Computed values

1. Ti2VSi2 [P4/mbm], (100) surface, 6.4 Å film: r²SCAN (remark: doubtful) surface energy σ 2.55 J m⁻²
2. Sn2Ge4Te7 [#166], Si_Ge defect (site 2 of 2), on 1 of 16 sublattice sites: MACE-MPA-0 (machine-learned potential) (remark: doubtful: it includes the strain energy of another functional's geometry) substitutional energy 0.57 eV
3. (001) Pd5Al2 surface [#15], thickness t = 10.7 Å: AM05 theoretical band-gap energy 0.00 eV
4. (11-20) Sr2CuGa surface [#160], thickness t = 8.7 Å: HSE (remark: doubtful: it includes the strain energy of another functional's geometry) surface energy σ 0.62 J m⁻²
5. PtSSe [#8], atomically thin sheet, thickness 1 layer: SCAN+rVV10 (remark: doubtful) E_vac − E_CBM 4.76 eV
6. Ti4CN3 [P2/c], (110) surface, 7.6 Å film: r2SCAN+D3(BJ) DOS within ~0.2 eV of EF 0.268 states/eV per atom
7. (001) ZrCo4P2 surface [#136], thickness t = 7.0 Å: GGA-PBEsol workfunction 4.61 eV
8. YNiGe2 [#63]: MACE-MPA-0 (machine-learned potential) V/N 18.1 A^3/atom
9. HfPd9Sn2 [P4/mmm], As substituting for Sn, 1 in 4: MACE-MPA-0 (machine-learned potential) substitutional energy 1.27 eV
10. Pb5Sn3S8 [Pmm2], neutral Sn-on-Pb antisite (site 1 of 4), 32-atom cell: rSCAN (remark: doubtful: the cells may differ in a second way, such as a distortion that only some of them made, so their differences needn't come from the stated change) theoretical HOMO-LUMO energy gap ΔEHL 0.165 eV
11. Sc2TeS [P63/mmc], (11-20) surface, 5.7 Å film: r2SCAN+SOC (remark: doubtful: it includes the strain energy of another functional's geometry) surface energy σ 0.89 J m⁻²
12. BaSr2Zn [#12], neutral v_Ba defect, 32-atom host supercell, chemical potentials taken from the elemental phases: r2SCAN+D3(BJ)-ATM energy of formation 1.75 eV
13. Sr4MoAlO8 [#65]: r²SCAN (remark: doubtful: differences from other cells or methods may come from unequal k-meshes, smearings or other settings) largest local magnetic moment (spin contribution) 0.588 μB
14. TiRhP [#157]: HSE DOS within ~0.4 eV of EF 0.404 states/eV per atom
15. SrV2MoO8 [#12]: r²SCAN largest local magnetic moment (spin contribution) 1.395 μB
16. (010) RuNi5 surface [#59], thickness t = 3.7 Å: PBEsol+DMFT theoretical band-gap energy 0.00 eV
17. Fe2P2O7, (010) film, about 12 Å thick, with Sn for the outermost Fe: r²SCAN largest local magnetic moment (spin contribution) 3.553 μB
18. MgV2O6 [#15], In_Mg defect, on 1 of 4 sublattice sites: rMS-RPBEl total magnetization of the cell 1 μB, largest local magnetic moment (spin contribution) 0.256 μB
19. Sr2GaNbO6 [#87]: GGA-PBEsol (remark: without LO-TO splitting) highest Γ-point phonon frequency 817 cm-1
20. Sr6RhPt [#163], neutral v_Rh defect, 32-atom host supercell, chemical potentials taken from the elemental phases: GGA-PBEsol energy of formation 0.41 eV
21. (010) LiMnF4 surface [#14], thickness t = 7.0 Å: HSE mean nearest-neighbour (NN) spacing 1.845 Å, slab thickness d between the centres of the outermost atoms 6.640 Å, shortest interatomic contact 1.809 Å
22. AlGaTeSe4 [#82]: PBEsol+D3(BJ) heat of formation -0.50 eV/atom
23. Mo3VS6Se2 [#187], neutral H_i defect, 36-atom supercell: PBEsol+DMFT largest local d moment surviving at long times in the paramagnet 0.333 μB, largest instantaneous d-shell magnetic moment 1.798 μB
24. Rh: r²SCAN V/N 13.8 A^3/atom; vs measured: volume 13.75 Å³/atom (diffraction)
25. CaIn2PbBr6 [#146], neutral v_In defect (site 2 of 2), 30-atom host supercell, chemical potentials taken from the elemental phases: PET-OMat-S (machine-learned potential) energy of formation 1.02 eV
26. Ni2AuSn2 [P3m1]: SevenNet-0 (machine-learned potential) lowest Γ-point phonon frequency excluding acoustic modes (imaginary reported as negative) 53.44 cm-1
27. Al: r²SCAN unit cell dimension a 3.994 Å; vs measured: a = 4.05 Å
28. Sc4Au3Ge [#166]: GGA-PBEsol (remark: without LO-TO splitting) highest Γ-point phonon frequency 220 cm-1
29. BaS3 [#18], K_Ba defect (10-fold site), on 1 of 8 sublattice sites: HSE theoretical largest eigenvalue gap in the neighborhood of the Fermi level 1.801 eV, theoretical HOMO-LUMO energy gap ΔEHL 0.000 eV; vs measured: BaS3 (P-421m): optical gap 2.6 eV (give or take 0.1, at room temperature, from a Tauc plot of transmittance, on a polycrystalline film)
30. TaW3S4Se4 [#8]: OFR2 DOS within ~0.4 eV of EF 0.275 states/eV per atom
31. (11-20) AuIn2Sn2Sb surface [#166], thickness t = 10.7 Å: HSE workfunction 4.19 eV
32. (010) AgHg2InS4 surface [#8], thickness t = 6.2 Å: GGA-PBEsol E_vac − E_CBM 4.15 eV